DFT results

Task: estimate the DFT-PBEsol result for monoclinic AlGa3P3As [Cm, No. 8].
Answer: calculated E_gap 1.32 eV

Task: estimate the rMS-RPBEl result for tetragonal CdNi2Sc3 [P4/mmm, No. 123].
Answer: calculated E_gap 0.00 eV

Q: What does r2SCAN+rVV10 give for monoclinic Hf2S3Se [Pm, No. 6]?
A: The calculated E_gap is 1.12 eV.

Q: What does DFT-HSE06 give for hexagonal AgNaS [P-6m2, No. 187]?
A: The calculated E_gap is 0.68 eV.

Task: estimate the DFT-HSE06 result for tetragonal Mo7Ti [P4/mmm, No. 123] (-3% biaxial strain in the (001) plane).
Answer: calculated E_gap 0.00 eV

Q: What does r2SCAN+SOC give for rhombohedral CuSrBaGe [R3m, No. 160]?
A: The calculated E_gap is 0.00 eV.

Q: What does DFT-r2SCAN give for trigonal MgO [P3m1, No. 156] (on the lattice of ZnO)?
A: The calculated E_gap is 4.38 eV.
Measurements on unstrained MgO (Fm-3m) find a band gap of 7.8 eV (direct).

Task: estimate the DFT-HSE06 result for W [Pm-3n] (-1.5% biaxial strain in the (001) plane).
Answer: calculated E_gap 0.00 eV
In experiments on unstrained W (β, Pm-3n), the band gap is 0 eV (a metal, no gap).

Q: What does DFT-HSE06 give for cubic SnCaNaK [F-43m, No. 216]?
A: The calculated E_gap is 1.13 eV.

Task: estimate the TASK result for In2Al2NAs3 [P3m1].
Answer: calculated E_gap 0.00 eV

Q: What does PBEsol+DMFT give for tetragonal PtNb2 [I4/mcm, No. 140] (on the lattice of Nb2Co)?
A: The calculated E_gap is 0.00 eV.
As measured, unstrained PtNb2 (P42/mnm) has a band gap of 0 eV (a metal, no gap).

Task: estimate the DFT-HSE06 result for rhombohedral HgCd2Mg2Te5 [R3m, No. 160] (-2.4% biaxial strain in the (0001) plane).
Answer: calculated E_gap 1.35 eV

Task: estimate the DFT-r2SCAN result for MnCr2S4 [P-1] (remark: doubtful).
Answer: calculated E_gap 1.19 eV

Q: What does PBEsol+D3(BJ) give for rhombohedral Ga3InP4 [R3m, No. 160]?
A: The calculated E_gap is 0.95 eV.

Task: estimate the r2SCAN+D4 result for monoclinic AgBaI3 [C2/m, No. 12].
Answer: calculated E_gap 3.29 eV

Q: What does r2SCAN50 give for Ba2ZnO3 [Pnma] (on the lattice of Sr2ZnO3)?
A: The calculated E_gap is 7.12 eV.

Task: estimate the DFT-HSE06 result for rhombohedral NaScS2 [R-3m, No. 166].
Answer: calculated E_gap 2.29 eV

Task: estimate the QSGW result for 1T-SnSe2 (+2.25% uniaxial strain along [1-100]).
Answer: calculated E_gap 1.41 eV
In the lab, unstrained SnSe2 (P-3m1) shows a band gap of 1.02 eV.

Q: What does DD-PBE0 give for rhombohedral Ca2SSe [R3m, No. 160]?
A: The calculated E_gap is 3.39 eV.

Task: estimate the DFT-r2SCAN result for tetragonal Al2Cu5Au [I4/mmm, No. 139].
Answer: calculated E_gap 0.00 eV

Q: What does DD-RSH-CAM+SOC give for hexagonal HgSrO2 [P63/mmc, No. 194] (on the lattice of CaHgO2)?
A: The calculated E_gap is 5.10 eV.

Task: estimate the DFT (LDA) result for 4H-ZnS [P63mc, No. 186] (-1% uniaxial strain along [0001]).
Answer: calculated E_gap 2.24 eV
When unstrained ZnS (4H, P63mc) is measured, the band gap is 3.85 eV.

Task: estimate the DFT-HSE06 result for Ca2SnTe3 [Immm] (+2% uniaxial strain along [010]).
Answer: calculated E_gap 1.54 eV

Q: What does HISS give for monoclinic In3Sc6CdMg2 [C2/m, No. 12] (+2.4% biaxial strain in the (100) plane, other dimensions held)?
A: The calculated E_gap is 0.00 eV.

Task: estimate the DFT-PBEsol result for tetragonal NbSrO3 [P4/mbm, No. 127].
Answer: calculated E_gap 0.00 eV

Task: estimate the RS-DDH result for cubic perovskite SrSiO3.
Answer: calculated E_gap 5.38 eV

Q: What does DFT-HSE06 give for K2NiF4-type TiSr2O4 (+2.4% shear strain between [110] and [001])?
A: The calculated E_gap is 3.50 eV.
When unstrained TiSr2O4 (I4/mmm) is measured, the band gap is 3.5 eV (powder, UV-Vis against BaSO4).

Q: What does rev-vdW-DF2 give for β-MoB [Cmcm, No. 63] (+1.6% biaxial strain in the (001) plane, other dimensions held)?
A: The calculated E_gap is 0.00 eV.
Experiment gives unstrained MoB (β, Cmcm) a band gap of 0 eV (metallic, no gap).

Task: estimate the DFT-HSE06 result for CdZnSSe [Pmm2].
Answer: calculated E_gap 2.02 eV
As measured, Cd0.5Zn0.5S0.5Se0.5 (wurtzite, P63mc) has a band gap of 2.45 eV (film, 300 K, optical transmission).

Q: What does LMBJ give for monoclinic CdLiKS2 [P2/c, No. 13]?
A: The calculated E_gap is 3.71 eV.

Q: What does DFT-HSE06 give for orthorhombic SnNi4Lu [Cmmm, No. 65]?
A: The calculated E_gap is 0.00 eV.

Task: estimate the DFT-HSE06 result for elpasolite AlLiK2H6 (+0.8% biaxial strain in the (001) plane).
Answer: calculated E_gap 3.48 eV